Computed values

* Tl3V2Br9 (space group P63/mmc, hexagonal), double counting: following, kelvin: 600: PBEsol+DMFT at 600 K magnetic ions' share of the states at the poorer edge of that gap 78 %
* NiIn2Te4 (space group I4/m): DFT-r2SCAN density 5.77 g/cm³, energy above competing phases 91 meV/atom, cohesive energy 2.94 eV/atom
* LaSI (space group P63mc, hexagonal): r²SCAN+D4 formation energy -2.10 eV/atom
* MgMn5O8 (space group I-4m2, tetragonal): r²SCAN+U magnetic moment 0.36 μB/atom
* Sc2CO (space group R-3m): DFT-HSE06 calculated band gap 0.35 eV
* BaCuVS4 (space group I-4, tetragonal): DFT-PBE volume 23.1 Å³/atom
* Ti3Co3BeB2 (space group P-62m, hexagonal): DFT-r2SCAN formation energy -0.59 eV/atom
* CsAuI2Cl (space group I4/mmm, tetragonal): DFT-r2SCAN calculated band gap 0.72 eV
* Rh2Sn (space group Pnma, orthorhombic): DFT-PBE volume 16.1 Å³/atom [experiment: volume 15.94 Å³/atom (diffraction)]
* NiFe2O4 (space group Imma): r²SCAN+U calculated least direct gap 1.12 eV
* Ti5O7Cl6 (space group C2, monoclinic): DFT-r2SCAN magnetic moment 0.00 μB/atom
* Mg4CoNi3Si4 (space group Pm, monoclinic): derived from the RPA on formation and cohesion (on PBEsol's orbitals) formation energy per Mg atom by the RPA -1.08 eV
* Ba3As2 (space group P-3m1, trigonal): DFT-PBE formation energy -1.08 eV/atom
* Ag3TaS4 (space group I-43m): DFT-HSE06 calculated least direct gap 2.51 eV
* cubic K2PtBr6 (space group Fm-3m): DFT-HSE06 calculated band gap 1.98 eV
* Rb3AsSe4 (space group I-43m, cubic): DFT-HSE06 calculated band gap 2.31 eV